First-principles data

PbTiSr3O7 [No. 107]; MACE-MPA-0+D3(BJ) (machine-learned potential); V/N: 14.5 Å3/atom
ZrSeS [No. 164]; TASK; calculated smallest valence-to-conduction band gap at the same k-point: 1.338 eV
ZrSe3, sheet, +4.8% biaxial strain in its plane; SCAN; calculated band gap: 1.29 eV
IrLaSbO6 [No. 149], -3% equibiaxial strain in (0001); MACE-MPA-0 (machine-learned potential); V/N: 13.9 Å3/atom
GaNi2Sc [No. 63]; DFT-PBEsol; V/N: 13.9 Å3/atom [observed: GaNi2Sc (Fm-3m): volume 13.67 Å³/atom (diffraction)]
alpha-NbO2 [I41/a], +2.4% shear strain between [001] and [110]; MACE-MPA-0 (machine-learned potential) (remark: without LO-TO splitting); maximum zone-center phonon frequency (no LO-TO splitting): 627 cm⁻¹
Ga2TeSe [P-3m1], at 2 GPa; HSE06+D3; calculated band gap: 0.97 eV [observed: GaTe0.5Se0.5 (alloy, monoclinic, C2/m): band gap 1.8 eV (nanostructure, photoluminescence)]
Ti5HfC4 [No. 156]; DFT-PBEsol; density of states within about 0.2 eV of the Fermi energy: 0.304 states/eV per atom
L12 Cu3Au [No. 221]; MACE-MPA-0 (machine-learned potential); V/N: 13.6 Å3/atom [observed: volume 13.08 Å³/atom (diffraction)]
NpAsS [No. 129], +1.5% equibiaxial strain in (001); r2SCAN+SOC; density of states within about 0.2 eV of the Fermi energy: 0.679 states/eV per atom; max. atomic spin moment ms: 3.538 μ_B; maximum absolute site-resolved orbital moment m_orb: 1.430 μ_B
NbV4Co5 [P4/mmm]; DFT-PBEsol; calculated band gap: 0.00 eV
Nb6PbS16 [No. 38], P = 1 GPa; PET-OMat-S (machine-learned potential); V/N: 22.9 Å3/atom
TiZr3O8 [No. 25]; DFT-PBEsol (remark: doubtful); effective mass of electrons: 2.57 mₑ
TaNbGe [No. 129]; rSCAN; calculated band gap: 0.00 eV
AuCs2H5 [No. 107], -3% equibiaxial strain in (001); DFT-HSE06; out-of-plane strain ε⊥ for the (001) orientation: 2.704 %
C8H4N2Se2 [No. 14], P = 1 GPa; rVV10; V/N: 11.6 Å3/atom
tetragonal trizinc diphosphide, (001) plane strained biaxially by -3%, remaining dimensions unchanged; PBEsol+D3(BJ); calculated band gap: 0.24 eV [observed: unstrained Zn3P2 (P42/nmc): band gap 1.5 eV (300 K, direct)]
SnCdTlKS4 [No. 23]; DFT-PBEsol (remark: without LO-TO splitting); maximum zone-center phonon frequency (no LO-TO splitting): 342 cm⁻¹
In2Zr6N [No. 123], uniaxial strain ε = -1% along [110]; DFT-r2SCAN; lattice parameter a: 4.476 angstrom; c lattice constant: 9.034 angstrom; theoretical density: 7.258 g/cm3; average nearest-neighbor distance: 2.657 angstrom; shortest center-to-vertex distance in the Zr coordination polyhedron: 2.238 angstrom; longest Zr bond length in the first coordination shell: 3.185 angstrom
Sn5RhU [No. 123]; DFT-r2SCAN; magnetization M: 0.39 μ_B/atom
Nb6Mo5Ni [Immm]; SevenNet-0 (machine-learned potential); compression modulus: 220 GPa
B-ditantalum pentoxide [No. 15]; DFT-r2SCAN; effective mass of electrons: 1.98 mₑ
AgY2Mg [No. 46]; PET-OMAD-S (machine-learned potential) (remark: doubtful: it relaxed to a cell whose proportions differ from the given one's by over 8%); compression modulus: 50 GPa
V6ZrHfGe4 [No. 38]; DFT-r2SCAN; V/N: 15.4 Å3/atom